Calculated properties

compound  symmetry  case  functional  remark  result  measured
orthorhombic CdSbS$_{2}$Cl  Pnma  (001) surface, slab thickness = 6.4 Å  DFT (PBE)  -  IP 5.58 eV  -
bcc Na  -  -  PET-OMAD-S (machine-learned potential)  -  compression modulus 8 GPa  bulk modulus = 6.8 GPa (bcc, 298 K)
rhombohedral Ti$_{2}$N$_{2}$ClBr  R3m  nanosheet, 3-layer  rSCAN  doubtful: the gap is so narrow that the bands may be crossed or inverted  calculated direct band gap 0.710 eV  -
AgInBi  Imm2  (010) surface, 6.3 Å film  r2SCAN meta-GGA  -  density of states within about 0.2 eV of the Fermi energy 0.497 states/eV per atom  -
MnNbC2  P63/mmc  (10-10) surface, 9.8 Å film  DFT (PBE)  doubtful: it includes the strain energy of another functional's geometry  γ$_{surf}$ 1.74 J/m²  -
orthorhombic aluminum phosphide AlP  Imm2  biaxially strained by -1% in the (110) plane  DFT (PBEsol)  -  lattice constant a 3.830 Å; lattice parameter b 3.902 Å; c lattice constant 5.416 Å  -
3R-GaSe  -  nanosheet, 2-layer  optB88-vdW  -  calculated direct band gap 1.597 eV  GaSe (R3m): band gap = 3.5 eV (film, doped, 1 layer, 77 K, Scanning tunnelling spectroscopy)
fluorite-type CoSi$_{2}$  Fm-3m  As on the Si site, 1 out of 16  DFT-LDA  -  lattice constant a 5.289 Å; average bond length at the dopant site (4 nearest neighbors) 2.295 Å; change in cell volume per atom 0.900 %  -
rhombohedral Zn$_{5}$S$_{2}$Se$_{2}$Te  R3m  (11-20) surface, slab thickness = 6.1 Å  DFT (PBE)  -  electron affinity χ 3.65 eV  -
GeSi5  P3m1  (11-20) surface, 7.8 Å film, hydrogen-capped  WC  -  IP 4.68 eV  -
t-HfO$_{2}$  -  neutral vacancy on the O sublattice, oxygen-rich, 24 atoms/cell  r2SCAN meta-GGA  -  E$_{form}$ 6.73 eV  -
cubic Cs$_{2}$SiF$_{6}$  Fm-3m  (110) surface, slab thickness = 6.3 Å  DFT (PBEsol)  -  calculated direct band gap 6.507 eV  -
cubic MnPd$_{2}$Li intermetallic  Fm-3m  (110) surface, slab thickness = 8.5 Å  r2SCAN meta-GGA  -  spin polarization near E$_{F}$ -15.87 %; maximum site-projected spin moment 4.214 Bohr magnetons  -
osbornite (TiN)  -  (110) surface, slab thickness = 8.9 Å  DFT-LDA  -  density of states within about 0.2 eV of the Fermi energy 0.390 states/eV per atom  -
GaS  R-3m  sheet, 1 layer  PBEsol+D3(BJ)  doubtful: it includes the strain energy of another functional's geometry  formation energy per atom -0.65 eV atom⁻¹  -
Ga3AlO6  Cm  neutral Al-on-Ga antisite (site 1 of 3), 30-atom cell  DFT (PBEsol)  -  mean outward displacement of first-shell atoms from the defect site -0.058 Å; displacement d$_{max}$ of the most displaced host atom 0.081 Å  -
trigonal Ru$_{3}$CoAl$_{6}$ intermetallic  P3m1  neutral vacancy on the Al sublattice (site 2 of 6), simulation box of 30 atoms  DFT (PBEsol)  -  mean outward displacement of first-shell atoms from the defect site -0.047 Å; displacement d$_{max}$ of the most displaced host atom 0.209 Å  -
bcc W  -  (110) surface, slab thickness = 11.2 Å  vdW-DF-cx  -  workfunction 4.94 eV  work function = 5.25 eV (bcc, single crystal, (110) face, field emission retarding potential)
tetragonal LaSiGeTaO$_{8}$  I-4m2  -  SevenNet-l3i5+D3(BJ) (machine-learned potential)  -  formation energy per atom -2.63 eV atom⁻¹  -
CaMg2P2O8  R3m  -  DFT (PBE)  -  cell volume per atom 10.8 A^3/atom  -
rhombohedral Zn$_{2}$SSe  R3m  -  HSE06@PBE  -  calculated E$_{gap}$ 2.58 eV  -
AlInN2  Cm  -  DFT (PBE)  -  calculated widest gap in the density of states around E$_{F}$ 1.112 eV; calculated ε(lowest unoccupied) − ε(highest occupied) 1.112 eV  Al0.5In0.5N (alloy, wurtzite, P63mc): optical gap = 2.56 eV (film, sputtered on sapphire, degenerate n-type 10^20-10^21 cm-3, Burstein-Moss shifted)
monoclinic hafnium zirconium nitride HfZr$_{5}$N$_{6}$  C2/m  -  PET-OMat-S (machine-learned potential)  -  frequency of the lowest Γ-point optical mode (negative values denote imaginary frequencies) 109.2 cm^-1  -
rhombohedral yttrium scandium nitride YSc$_{4}$N$_{5}$  R-3m  Si on the N site (site 2 of 3), 1 out of 15  DFT (PBE)  -  lattice constant a 3.301 Å; c lattice constant 40.22 Å; average bond length at the dopant site (6 nearest neighbors) 2.518 Å; change in cell volume per atom 4.454 %  -